Simulation summary

With PBEsol, we obtain for trigonal RbCoBiCl6 (P312, No. 149) (ferromagnetic configuration) a largest spin moment on one atom of 2.436 μB.

Calculations on Li2AlH5 (P4/mmm) with SevenNet-l3i5 (machine-learned potential) yield a formation energy of -0.10 eV per atom.

Calculations on monoclinic Cu8AgAu (P2/m, No. 10) with r2SCAN yield a bulk modulus of 150 GPa.

With HSE12, we obtain for orthorhombic WRh2Co (Ama2, No. 40) a magnetic moment of 0.44 μB per atom.

With rev-vdW-DF2, we obtain for Li2MoTe4 (I-42m) (remark: without LO-TO splitting) a highest zone-center phonon of 370 cm⁻¹.

With r2SCAN, we obtain for trigonal KAlSe2O8 (P-3m1, No. 164) (P = 8 GPa) a median energy of the optical transitions of 11.69 eV.

Calculations on FeCo2Ni5 (Cmmm) with PBEsol+DMFT yield a largest lasting moment of a d shell in the paramagnet of 2.250 μB and a largest instantaneous moment of a d shell of 2.601 μB.

With SevenNet-l3i5 (machine-learned potential), we obtain for monoclinic Ru4NiGe5 (C2/m, No. 12) a formation energy of -0.20 eV per atom.

Calculations on tetragonal Au3Ni5 (I-4m2, No. 119) (ferromagnetic configuration) with r2SCAN yield a formation energy of 0.13 eV per atom.

With rVV10, we obtain for MnCo2Ge (Fm-3m) (-1% biaxial strain in the (111) plane) a density of states within about 0.2 eV of the Fermi level of 0.313 states/eV per atom, a mean Fermi velocity of 5.111 10⁵ m/s, a spin polarisation near the Fermi level of 98.97 % and a largest spin moment on one atom of 2.935 μB. As measured, unstrained MnCo2Ge (Fm-3m) has an ordered moment of 3.61 μB (for Mn, spin moment, neutron scattering).

With HSE06, we obtain for monoclinic SRO (SrRuO3) (P21/m, No. 11) a bulk modulus of 142 GPa. Experiment gives SrRuO3 (Pnma) a bulk modulus of 171.5 GPa (polycrystal, speeds of sound).

With PBEsol, we obtain for trigonal HgZn3S4 (P3m1, No. 156) (ε_biax = -2% in the (0001) plane) a calculated smallest direct gap of 0.760 eV.

Calculations on SrAuSe2 (C2/m) with PBEsol (remark: doubtful: the cells may differ in a second way, such as a distortion that only some of them made, so their differences needn't come from the stated change) yield a volume of 25.4 Å³ per atom.

With HSE06, we obtain for tetragonal Lu2MoO6 (I-42m, No. 121) a volume of 13.7 Å³ per atom.

Calculations on monoclinic NbV7B8 (C2, No. 5) (ε_biax = +2% in the (001) plane) with HSE06 yield a density of states within about 0.4 eV of the Fermi level of 0.279 states/eV per atom.

With r2SCAN+D3(BJ), we obtain for orthorhombic CI3F (Pnma, No. 62) (P = 4.5 GPa) a volume of 25.6 Å³ per atom.

Calculations on orthorhombic Co2BiSbO8 (Immm, No. 71) with PBEsol yield a formation energy of -1.04 eV per atom.

With PBEsol, we obtain for RuAuF6 (R-3m) a volume of 13.1 Å³ per atom.

With r2SCAN, we obtain for cubic CsPo (Fm-3m, No. 225) a density of 4.650 g/cm³, a mean distance to the nearest neighbour of 3.937 Å, a lattice constant a of 7.875 Å and a shortest distance from Cs to another atom of 3.937 Å.

Calculations on monoclinic C6H4N2O (P21/c, No. 14) (P = 1 GPa) with r2SCAN+D4 yield a calculated smallest direct gap of 2.670 eV.

Calculations on cubic YGaCl6 (Fm-3m, No. 225) with revPBE0 yield a calculated smallest direct gap of 4.405 eV.

Calculations on tetragonal GaAlAs2 (P-4m2, No. 115) (sheared by +1.8% between the [100] and [001] axes) with PET-OMat-S+D3(BJ) (machine-learned potential) yield an energy relative to the unstrained cell of 1.226 meV/atom and a shear stress of 0.949 GPa.

Calculations on Ag8Cd (I4/mmm) with r2SCAN+rVV10 yield a volume of 17.2 Å³ per atom.

Calculations on tetragonal Ta2Ni2AlIn (P-4m2, No. 115) with HSE06 yield an elastic constant C33 of 304.8 GPa, an elastic constant C44 of 86.94 GPa, a Poisson's ratio (Hill average) of 0.265, a longitudinal speed of sound in a polycrystal of 5.311 km/s, a transverse speed of sound in a polycrystal of 3.003 km/s and an elastic Debye temperature of 390.4 K.

Calculations on cubic Ge2TiSnO6 (Fm-3m, No. 225) with mBJ (remark: doubtful) yield a hole mass (harmonic mean over directions) of 1.367 m_e.

Calculations on tetragonal Mo2Cu3 (P4/nmm, No. 129) (constrained to the Ta2Cu3 lattice) with MS-PBEl yield a calculated band gap of 0.00 eV.

Calculations on monoclinic ScTi5N6 (C2/m, No. 12) (P = 4 GPa) with r2SCAN yield a longest distance from N to its first shell of neighbours of 2.168 Å and a change in volume of -1.389 %.

With LDA, we obtain for tetragonal Pb2Zn2SeTe3 (P-4m2, No. 115) (P = 1.5 GPa) a volume of 30.9 Å³ per atom.

Calculations on orthorhombic Fe3Mn2PdNi6 (Pmm2, No. 25) with HSE12s (remark: doubtful: the cell isn't fully relaxed) yield a calculated band gap of 0.00 eV.

With revPBE0, we obtain for cubic neon (Ne) (Im-3m, No. 229) (ε_biax = +3% in the (001) plane) a calculated band gap of 15.77 eV. Experiment gives unstrained Ne (solid, Fm-3m) a band gap of 21.4 eV (between occupied and unoccupied single-particle bands).

Calculations on In2ZnSiO4 (C2/m) (+3% biaxial strain in the (001) plane) with PET-MAD-S 1.6 (machine-learned potential) yield an energy relative to the unstrained cell of 21.18 meV/atom and a mean in-plane stress, positive in tension of 8.898 GPa.

With rigid-ion Morse (force field), we obtain for monoclinic gadolinium titanate (Gd2Ti2O7) (C2/m, No. 12) a bulk modulus of 98 GPa. In the lab, Gd2Ti2O7 (Fd-3m) shows a bulk modulus of 176 GPa (high-pressure X-ray diffraction).